Calculated properties

Compound & Symmetry & Case & observed & Functional & Volume [Å³/atom] \\
\hline
CuGeAs2 & #122 & - & - & r²SCAN & 21.2 \\
ScIn3O6 & Ia-3 & - & - & r²SCAN & 12.8 \\
SrSe2O5 & P-1 & - & - & r²SCAN & 16.1 \\
Cd7ZnSn8As12P4 & P1 & no spin & - & r²SCAN+rVV10 & 26.9 \\
BaHgS2 & #26 & - & volume = 27.86 Å³/atom (296 K, diffraction) & r²SCAN+rVV10 & 27.8 \\
Ni4Pt12Si16B & #6 & NSP calculation & - & r²SCAN & 14.1 \\
Fe2GeO5 & #2 & - & - & r²SCANh & 10.9 \\
chalcopyrite CuAlS2 & #122 & - & volume = 18.38 Å³/atom (diffraction) & r²SCAN & 18.3 \\
La2O2(O2) & #12 & - & - & HSE06 & 15.4 \\
InNb3O9 & #4 & - & - & r²SCAN & 12.1 \\
ordered Hf0.125Zr0.875N & #225 & - & - & r²SCAN & 12.0 \\
PtTe5 & #164 & - & - & r²SCAN+rVV10 & 28.6 \\